First-principles data

alpha-SnSe (Pnma), sheet, 3 layers by DFT-PBEsol → ionization potential 4.44 eV; vs measured: SnSe (orthorhombic (GeS-type, Pnma)): ionisation energy = 4.92 eV ((100) face, XPS secondary cut-off)
Sn2GeSe6, neutral tin-on-selenium antisite defect (Sn(Se)) (next to 1 Ge and 2 Sn) in a sheet, 27-atom supercell by DFT-PBEsol (remark: doubtful) → ionization potential 4.97 eV
orthorhombic CsAlBr4 (cesium tetrabromoaluminate) (Pnma), (100) slab, thickness t = 12.6 Å by DFT-PBE → ionization potential 6.79 eV
trigonal HfSSe (P3m1), free-standing 2D crystal, layer number N = 1 by r2SCAN+rVV10 (remark: doubtful) → ionization potential 6.01 eV
zircon-type thorium silicate, (110) slab, thickness t = 10.1 Å by DFT (LDA) → ionization potential 7.31 eV
AlGaCl6, free-standing 2D crystal by PBE+D3 → ionization potential 7.89 eV
trigonal CaMgTe2 (P3m1), (11-20) slab, thickness t = 11.8 Å by LAK → ionization potential 5.52 eV
trigonal WSSe (P-3m1), free-standing 2D crystal, thickness of 5 layers by PBE+D3(BJ) (remark: doubtful) → ionization potential 4.46 eV
orthorhombic LiGaS2 (lithium thiogallate) (Pmn2_1), (100) slab, thickness t = 17.1 Å by HSE06@PBE → ionization potential 6.72 eV
Ge2SSe, free-standing 2D crystal by DFT-r2SCAN → ionization potential 4.41 eV
cotunnite-type barium hydride, (010) slab, thickness t = 6.2 Å by DFT-PBEsol → ionization potential 3.56 eV
rock-salt barium selenide, (110) slab, thickness t = 14.1 Å by DFT-PBE → ionization potential 3.90 eV; vs measured: BaSe (cubic, Fm-3m): ionisation energy = 4.7 eV (298 K, photoelectric threshold)
monoclinic Bi3SbS2TeSe3 (Cm), free-standing 2D crystal, thickness of 2 layers by DFT (LDA) (remark: doubtful) → ionization potential 6.10 eV
monoclinic MgGeO3 (magnesium metagermanate) (C2/m), (100) slab, thickness t = 21.3 Å by DFT (LDA) → ionization potential 6.66 eV
trigonal B3BiAsSb (P3m1), (11-20) slab, thickness t = 7.3 Å by LAK → ionization potential 4.75 eV
trigonal SrCd2Sb2 (P-3m1), (11-20) slab, thickness t = 4.8 Å by DFT-PBEsol → ionization potential 4.41 eV
BiPTa2O4S4 (Cm), sheet, 2 layers by PBE+D3(BJ) (remark: doubtful) → ionization potential 5.86 eV
wurtzite gallium phosphide (P6_3mc), (10-10) slab, thickness t = 10.0 Å by r2SCAN+D3(BJ) → ionization potential 5.49 eV; vs measured: GaP (F-43m): ionisation energy = 5.83 eV (photothreshold)
rhombohedral In2Ga2AlP5 (R3m), (11-20) slab, thickness t = 4.0 Å by DFT-PBE → ionization potential 5.63 eV
tetragonal InGaAl2N4 (I-4), (100) slab, thickness t = 4.6 Å by HSE06@PBE → ionization potential 5.38 eV
orthorhombic Cd2ZnS2Se (Imm2), (010) slab, thickness t = 18.2 Å by HSE06@PBE → ionization potential 6.38 eV
cubic NaH (sodium hydride) (Fm-3m), (110) slab, thickness t = 11.9 Å by DFT-r2SCAN → ionization potential 4.30 eV
1T-PtSe2 (P-3m1), sheet, 2 layers by DFT-PBE → ionization potential 4.80 eV
AlAs (aluminum arsenide), thin film exposing the (10-10) face, ~14 Å thick, outermost As replaced by P by DFT-PBEsol → ionization potential 5.49 eV